Calculations on CsHgNbTe$_4$ (#82) with r2SCAN yield a volume of 40.0 Å³ per atom. Calculations on MoTcRh$_2$ (#187) with r2SCAN yield a volume of 14.2 Å³ per atom. With r2SCAN, we obtain for LiMgPdIn (F-43m) a volume of 17.2 Å³ per atom. With HSE06, we obtain for Re$_3$BeAlSi$_4$ (#44) a volume of 12.6 Å³ per atom. With r2SCAN+rVV10, we obtain for ordered Cs$_2$Te$_{0.5}$S$_{2.5}$ (#1) a volume of 34.5 Å³ per atom. With r2SCAN+rVV10, we obtain for Zr$_3$N$_2$I$_4$ (#156) a volume of 24.2 Å³ per atom. With r2SCAN, we obtain for Sc$_2$Rh$_6$C (#225) a volume of 13.9 Å³ per atom. Calculations on LaPtBC (#129) with PBE yield a volume of 15.4 Å³ per atom. Calculations on Li$_2$PbO$_3$ (lithium metaplumbate) (#15) with HSE06 yield a volume of 10.6 Å³ per atom. With r2SCAN+rVV10, we obtain for ordered KScSe$_{1.5}$S$_{0.5}$ (#11) a volume of 24.9 Å³ per atom. Calculations on BaAl$_2$ThO$_6$ (#123) with r2SCAN yield a volume of 11.2 Å³ per atom. Calculations on ReGa$_3$ (#65) with r2SCAN yield a volume of 18.2 Å³ per atom. With r2SCAN, we obtain for MnRu2P (Fm-3m) a volume of 12.6 Å³ per atom. Calculations on Tl2MoO4 (C2/m) with r2SCAN+rVV10 yield a volume of 18.8 Å³ per atom. In the lab, Tl2MoO4 (P-3m1) shows a volume of 19.68 Å³/atom (350 K, diffraction). Calculations on NaCdP (#129) with r2SCAN yield a volume of 22.1 Å³ per atom. With r2SCAN+D4, we obtain for BSeBr (P21/c) a volume of 26.1 Å³ per atom.